Calculated properties

orthorhombic Al2Ga2PAs3 (space group Pmm2) by hybrid DFT (HSE06) → a-axis lattice constant 3.967 angstrom, b 7.936 angstrom, c-axis length 5.605 angstrom, density 4.226 g/cm^3, average nearest-neighbor distance 2.409 angstrom, average bond length from Al to its 4 closest atoms 2.426 angstrom
monoclinic CoGe (space group C2/m) by DFT (r2SCAN) → a-axis lattice constant 11.61 angstrom, b 3.712 angstrom, c-axis length 4.876 angstrom, density 8.425 g/cm^3, average nearest-neighbor distance 2.371 angstrom, β angle of the conventional unit cell 99.23 ° [measured: a = 11.65, b = 3.807, c = 4.945 Å (on the paper's own axes), density = 8.24 g/cm³ (Ni3Sn4 type, pycnometric)]
Po3Bi2, 2D slab by HSE06+D3 → a-axis lattice constant 4.451 angstrom, average nearest-neighbor distance 3.162 angstrom, vertical distance between the top and bottom atoms 7.733 angstrom
tetragonal In2LiAsS2 (space group I-4m2) by DFT (r2SCAN) → a-axis lattice constant 4.142 angstrom, c-axis length 17.19 angstrom, density 4.231 g/cm^3, average nearest-neighbor distance 2.493 angstrom, average bond length from Li to its 4 closest atoms 2.444 angstrom
BaGaBi (space group P3m1) by hybrid DFT (HSE06) → a-axis lattice constant 4.701 angstrom, c-axis length 5.327 angstrom, density 6.777 g/cm^3, average nearest-neighbor distance 3.055 angstrom, average bond length from Bi to its 3 closest atoms 2.930 angstrom
FeCl2, sheet by r2SCAN+rVV10 → a-axis lattice constant 3.496 angstrom, average nearest-neighbor distance 2.452 angstrom, vertical distance between the top and bottom atoms 2.784 angstrom
monoclinic InKS2 (space group C2) by DFT (r2SCAN) → a-axis lattice constant 12.28 angstrom, b 7.304 angstrom, c-axis length 6.588 angstrom, density 2.590 g/cm^3, average nearest-neighbor distance 2.636 angstrom, β angle of the conventional unit cell 108.9 °
orthorhombic SnSiO4 (space group Cmmm) by hybrid DFT (HSE06) → a-axis lattice constant 6.242 angstrom, b 6.416 angstrom, c-axis length 2.937 angstrom, density 5.951 g/cm^3, average nearest-neighbor distance 1.830 angstrom, average bond length from Si to its 6 closest atoms 1.823 angstrom
orthorhombic GaCoGe (space group Pnma) by DFT (r2SCAN) → a-axis lattice constant 7.769 angstrom, b 3.977 angstrom, c-axis length 5.575 angstrom, density 7.761 g/cm^3, average nearest-neighbor distance 2.383 angstrom, average bond length from Ga to its 10 closest atoms 2.655 angstrom
HfTiBr6 (space group P-31m) by r2SCAN+D3(BJ) → a-axis lattice constant 6.671 angstrom, c-axis length 6.079 angstrom, density 5.001 g/cm^3, average nearest-neighbor distance 2.606 angstrom, average bond length from Br to its 2 closest atoms 2.615 angstrom
tetragonal GaPtLaN (space group P4/nmm) by DFT (r2SCAN) → a-axis lattice constant 3.972 angstrom, c-axis length 8.949 angstrom, density 9.824 g/cm^3, average nearest-neighbor distance 2.173 angstrom, average bond length from Pt to its 8 closest atoms 2.647 angstrom
orthorhombic PtMo (space group Pmma) by DFT (r2SCAN) → a-axis lattice constant 4.477 angstrom, b 2.729 angstrom, c-axis length 4.951 angstrom, density 15.98 g/cm^3, average nearest-neighbor distance 2.729 angstrom, average bond length from Pt to its 12 closest atoms 2.777 angstrom [measured: a = 4.475, b = 2.729, c = 4.914 Å (on the paper's own axes); PtMo (phase not stated): density = 15.7 g/cm³ (approximate)]
trigonal Co2TiP2 (space group P-3m1) by DFT (r2SCAN) → a-axis lattice constant 3.593 angstrom, c-axis length 5.732 angstrom, density 5.899 g/cm^3, average nearest-neighbor distance 2.231 angstrom, average bond length from P to its 4 closest atoms 2.163 angstrom
hexagonal AuCeGe (space group P63mc) by DFT-PBEsol → a-axis lattice constant 4.401 angstrom, c-axis length 7.780 angstrom, density 10.43 g/cm^3, average nearest-neighbor distance 2.739 angstrom, average bond length from Ge to its 3 closest atoms 2.565 angstrom [measured: a = 4.457, c = 7.91 Å (polycrystal, powder X-ray diffraction)]
paramontroseite vanadium dioxide by DFT (r2SCAN) → a-axis lattice constant 9.288 angstrom, b 2.835 angstrom, c-axis length 4.807 angstrom, density 4.353 g/cm^3, average nearest-neighbor distance 1.845 angstrom, average bond length from V to its 6 closest atoms 1.929 angstrom [measured: a = 9.446 Å (quoted from Muller and Joubert, on the paper's own axes), density = 4 g/cm³ (paramontroseite, orthorhombic)]
2H-CuYO2 (space group P63/mmc) by hybrid DFT (HSE06) → a-axis lattice constant 3.522 angstrom, c-axis length 11.41 angstrom, density 4.997 g/cm^3, average nearest-neighbor distance 1.938 angstrom, average bond length from Cu to its 2 closest atoms 1.825 angstrom [measured: a = 3.522, c = 11.42 Å (powder)]